DFT results

LiInTe2 (P3m1) by PET-OMat-S+D3(BJ) (machine-learned potential) (remark: without LO-TO splitting) => highest zone-center phonon frequency 387 cm⁻¹
corundum-type gallium sesquioxide (0001) surface, 9.0 Å film by PBEsol => ionization potential 6.94 eV
orthorhombic hafnium(IV) oxide (HfO2) (Pbca), (001) face, 5.0 Å film by HSE06@PBE => ionization potential 8.49 eV
scandium(III) nitride (ScN), (001)-oriented film, about 9 Å thick, with Al for the outermost Sc by TPSS => ionization potential 5.36 eV
InAlN2, (11-20) film, about 8 Å thick (on the ordered crystal's own axes), with Ga for the outermost In by HSE06 => electron affinity 3.87 eV
calcite-type indium(III) borate, neutral vacant B site, 40-atom cell by PBE0 => theoretical gap between filled and empty levels 2.457 eV, net spin moment of the cell 3 μB, largest spin moment on one atom 0.910 μB
Bi4Sb2Te9, two-dimensional crystal by HSEsol => ionization potential 5.50 eV
orthorhombic ordered Sc0.6Al0.2Ga0.2N (Cmcm) by PET-OMAD-S (machine-learned potential) => formation energy -1.47 eV per atom
In3Ga3AlBN8 (Cm) by r²SCAN+rVV10 => hole mass (harmonic mean over directions) 0.380 m_e
monoclinic ordered Mg0.6Zn0.4O (100) surface (C2/m), 17.3 Å film by PBE => electron affinity 3.97 eV
tetragonal CoFeCeGe2 (100) surface (I-4m2), 6.0 Å film by PBEsol (remark: doubtful) => surface energy 1.94 J/m²
cubic scandium sesquioxide (Ia-3), neutral native Sc interstitial, 40-atom cell, Sc-rich by r2SCAN => formation energy 3.62 eV
monoclinic ordered Sn0.5Ge0.25Si0.25 (110) surface (C2/m), 18.3 Å film, hydrogen-capped by revPBE => electron affinity 3.96 eV
cubic aluminium nitride (AlN) (Fm-3m), (001) face, 6.1 Å film by r²SCAN+rVV10 => theoretical smallest direct gap 3.669 eV [lab value: AlN (F-43m): smallest direct gap = 5.93 eV (film, spectroscopic ellipsometry)]
tetragonal MnMgGe (100) surface (P4/nmm), 9.7 Å film by r2SCAN => theoretical band gap 0.00 eV
trigonal AgSbSeTe (11-20) surface (P3m1), 4.2 Å film by HSE06@PBE => theoretical band gap 2.38 eV
KCu3S2 (C2/m) by PBEsol => lattice constant a 14.37 Å, lattice constant b 3.828 Å, lattice constant c 8.157 Å, density 4.727 g/cm³, mean distance to the nearest neighbour 2.401 Å, β of the conventional cell 113.0 ° [lab value: a = 14.773, b = 3.946, c = 8.182 Å (single crystal, X-ray diffraction, on the paper's own axes), density = 4.46 g/cm³ (CsAg3S2 type, X-ray density, X-ray diffraction)]
trigonal InAgAu3 (P3m1) by PBE => theoretical band gap 0.00 eV
orthorhombic zirconium pentatelluride (ZrTe5) (Cmcm), two-dimensional crystal, 1 layer by PBE+D3(BJ) => mean distance to the nearest neighbour 2.900 Å, height between the outermost atoms 5.269 Å, lattice constant a 3.996 Å, lattice constant b 13.61 Å
orthorhombic ZnHgCdTe3 (Imm2) by PET-OMat-S (machine-learned potential) => lowest optical phonon at the zone centre (negative if imaginary) 26.52 cm⁻¹
monoclinic SnGeSi10 (Cm), neutral native Ge interstitial, 36-atom cell by PBEsol => largest shift of a host atom 0.128 Å
zinc gallium oxide spinel, neutral vacant Zn site, 28-atom cell, from the pure elements by SevenNet-0 (machine-learned potential) => formation energy 6.24 eV
TaNbCo6 (P4/mmm) by MACE-MPA-0 (machine-learned potential) => volume 12.2 Å³ per atom
hexagonal AgCo (11-20) surface (P-6m2), 5.3 Å film by PBEsol => work function 4.39 eV